TiTa3C3 (space group R3m), (11-20) surface, 7.7 Å film
functional: LDA
average DOS within approximately ±0.2 eV of the Fermi level: 0.609 states/eV per atom

rhombohedral NiFeAs₄(11-20) surface (space group R-3m), 4.1 Å thick film
functional: LDA
remark: doubtful: it includes the strain energy of another functional's geometry
specific surface energy: 0.9 J m⁻²

B2 AlCo
functional: MACE-MPA-0 (machine-learned potential)
volume per atom: 12 Å³/atom

bcc Fe (space group Im-3m)
functional: CHGNet 0.3.0 (machine-learned potential)
volume per atom: 12 Å³/atom
measured: volume = 11.76 Å³/atom (298 K, diffraction)

rhombohedral Ag₆Au(11-20) surface (space group R-3), 3.8 Å thick film
functional: PET-OMat-S (machine-learned potential)
specific surface energy: 0.8 J m⁻²

trigonal SiGe₅C₆ (space group P31m), P_C (site 2 of 3), sublattice concentration 1/18
functional: GFN1-xTB (tight binding)
theoretical widest band gap in the vicinity of the Fermi level: 1.673 eV
theoretical occupied-unoccupied gap: 0.000 eV

half-Heusler NiMnAs(110) surface, 4.0 Å thick film
functional: LDA
remark: doubtful: it includes the strain energy of another functional's geometry
specific surface energy: 1.8 J m⁻²

rhombohedral SnSi₆C₇ (space group R3m)
functional: GFN1-xTB (tight binding)
B0: 201 GPa

monoclinic AlGaIn₃Sb₅ (space group Cm)
functional: PBE
a-axis length: 15.19 Å
unit-cell parameter b: 4.566 Å
lattice constant c: 11.22 Å

tetragonal BiNa (space group P4/mmm)
functional: r2SCAN
average DOS within approximately ±0.2 eV of the Fermi level: 0.333 states/eV per atom
mean Fermi velocity ⟨vF⟩: 11.57 10⁵ m/s

C40 VSi2 (space group P6422), (0001) surface, 6.4 Å film
functional: r2SCAN
work function φ: 4.1 eV
measured: VSi2 (P6222): work function = 3.2 eV (298 K)

monoclinic Cu₃InO₂ (space group P2), N_O (4-fold site), dopant: N, 12.5%
functional: PBE
⟨dNN⟩ (dopant site, 4-fold coordination): 1.838 Å
atomic volume change ΔΩ/Ω0: -6.426 %

hexagonal CuTi(11-20) surface (space group P-6m2), 5.4 Å thick film
functional: BLYP
remark: doubtful: it includes the strain energy of another functional's geometry
specific surface energy: 1.3 J m⁻²

KCl(001) surface, 15.6 Å thick film
functional: LDA
theoretical direct gap Eg,dir: 5.048 eV
measured: bulk KCl (NaCl structure, Fm-3m): band gap = 8.5 eV (approximate value)

BaMg2Bi2 (space group P-3m1), Sn substituting for Bi, 16.7% Sn
functional: r2SCAN
a-axis length: 4.855 Å
lattice constant c: 8.337 Å
⟨dNN⟩ (dopant site, 4-fold coordination): 2.904 Å
atomic volume change ΔΩ/Ω0: -0.378 %

orthorhombic Cd₂Mg₅Se₇ (space group Immm)
functional: PET-OMat-S (machine-learned potential)
Debye temperature ΘD from the average sound velocity: 324.2 K

cubic SnKCsCl₆ (space group F-43m)
functional: PET-MAD-S 1.6 (machine-learned potential)
Debye temperature ΘD from the average sound velocity: 159.7 K

tetragonal TiZrSr₂O₆(100) surface (space group I4/m), 5.6 Å thick film
functional: PBEsol
ionization potential: 5.4 eV

monoclinic ZrHfO₄ (space group Pc), Hf_Zr×, supercell size: 24 atoms
functional: LDA
average nearest-neighbor outward relaxation at the defect site: -0.010 Å
maximum host-atom displacement Δr_max: 0.013 Å

rhombohedral GaInS₂ (space group R3m), Ga_In×, supercell size: 28 atoms
functional: LDA
theoretical widest band gap in the vicinity of the Fermi level: 0.831 eV
theoretical occupied-unoccupied gap: 0.831 eV

trigonal Ga₃Pt₂ (space group P-3m1), Gaᵢ×, supercell size: 30 atoms
functional: r2SCAN
maximum host-atom displacement Δr_max: 0.324 Å

monoclinic AlGa₇N₂P₆ (space group Cm), Si_N (next to 3 Al and 1 Ga), sublattice concentration 1/6
functional: PBEsol
remark: doubtful: the moment doesn't fit the electron count, so bands are partly filled on this k-mesh
net magnetic moment of the simulation cell (spin only): 0.856 μB
maximum spin magnetic moment on a single atom: 0.261 μB

NbSiC2 (space group R3m), (11-20) surface, 4.8 Å film
functional: PBEsol
specific surface energy: 2.0 J m⁻²

FePt (space group R-3m), (11-20) surface, 5.4 Å film
functional: PBEsol
total magnetic moment per atom: 1.7 μ_B/atom

trigonal ZrHfS₂Se₂ (space group P3m1), P_Se (next to 3 Hf), sublattice concentration 1/8
functional: vdW-DF-cx
remark: doubtful
net magnetic moment of the simulation cell (spin only): 0.029 μB
maximum spin magnetic moment on a single atom: 0.010 μB

YFe4Al8 (space group I4/mmm), neutral Al vacancy (14-fold site), 26-atom cell, from the pure elements
functional: PBE
remark: doubtful: it includes the strain energy of another functional's geometry
defect formation energy: 2.3 eV

GaS, V_Ga× in a sheet, 36-atom cell, Ga-rich growth conditions
functional: MACE-MPA-0 (machine-learned potential)
defect formation energy: 2.7 eV

orthorhombic SnGeHf₂O₈ (space group Cmm2), V_Hf× (site 2 of 2), supercell size: 24 atoms
functional: PBE
maximum spin magnetic moment on a single atom: 0.457 μB

hcp Mg (space group P63/mmc)
functional: PBE
average DOS within approximately ±0.4 eV of the Fermi level: 0.392 states/eV per atom

RuRh2Co2 (space group I4/mmm)
functional: PBEsol
theoretical band-gap energy: 0.0 eV

MoTe2 (space group P21/m), sheet, 2 layers
functional: LDA
work function φ: 4.7 eV
measured: MoTe2 (1T' (monoclinic), P21/m): work function = 4.5 eV (film, UPS)

monoclinic NbTaO₅ (space group C2/m), V_O× (site 3 of 4), supercell size: 28 atoms
functional: PBE
remark: doubtful: the moment doesn't fit the electron count, so bands are partly filled on this k-mesh
theoretical widest band gap in the vicinity of the Fermi level: 3.181 eV
theoretical occupied-unoccupied gap: 0.000 eV